Formula  Space group  System  expt.  Method  Remark  Result
SiWO5  I4mm  at 3 GPa  -  PBE  doubtful  me* 1.10 m_0
TbN  Fm-3m  +0.8% uniaxial strain along [111]  unstrained TbN (Fm-3m): volume 15.01 Å³/atom (diffraction)  PBE  -  V/N 15 A^3/atom
TaNbP2  Pc  +3% biaxial strain in the (001) plane  -  SevenNet-l3i5 (machine-learned potential)  -  V/N 16 A^3/atom
cubic YCd3  Fm-3m, #225  -  -  optB88-vdW  -  electronic density of states near the Fermi level (within about 0.2 eV) 0.351 states/eV per atom; average electron speed at the Fermi level 7.996 10⁵ m/s
2H-silicon carbide  P63mc, #186  -  SiC (3-layer polytype, F-43m): highest zone-centre phonon 795 cm⁻¹ (Raman)  revPBE  without LO-TO splitting  highest phonon wavenumber at q = 0 (without LO–TO splitting) 809 cm-1
trigonal CaZnO2  P3m1, #156  -  -  HSE06@PBE  -  computed VBM–CBM gap 3.2 eV
rhombohedral indium monosulfide  R3m, #160  -  InS (Pnnm): volume 23.29 Å³/atom (diffraction)  PET-OMAD-S+D3(BJ) (machine-learned potential)  -  V/N 25 A^3/atom
LiLaAg2  P4/mmm  -  -  PW91  -  Debye temperature from elastic constants 194.6 K
rhombohedral Cd2Hg2ZnTe5  R3m, #160  +0.75% biaxial strain in the (0001) plane  -  PBEsol  -  V/N 34 A^3/atom
trigonal PbSn2C3  P3m1, #156  -3% uniaxial strain along [0001], other dimensions held  -  PBE+D3  -  computed VBM–CBM gap 0.9 eV
monoclinic As4SeO  Pc, #7  -  -  r2SCAN+D3(BJ)  -  V/N 20 A^3/atom
1T-RhTe2  P-3m1  +1.2% biaxial strain in the (0001) plane  -  PBE+rVV10L  -  electronic density of states near the Fermi level (within about 0.2 eV) 0.565 states/eV per atom; average electron speed at the Fermi level 6.155 10⁵ m/s; strain energy 2.603 meV per atom; ⟨σ∥⟩ (tension positive) 1.429 GPa
fluorite-type strontium bromide  -  -  SrBr2 (P4/n): volume 32.08 Å³/atom (diffraction)  PW91  -  V/N 34 A^3/atom
trigonal TiNb2CN2  P3m1, #156  +1.2% uniaxial strain along [11-20]  -  SevenNet-l3i5 (machine-learned potential)  -  V/N 11 A^3/atom
Pt2GeSi  Pmc21  -0.75% uniaxial strain along [010]  -  MACE-MPA-0 (machine-learned potential)  -  V/N 16 A^3/atom
CsCl-type rubidium bromide  Pm-3m, #221  -  RbBr (Fm-3m): volume 40.65 Å³/atom (diffraction)  PBE  -  V/N 37 A^3/atom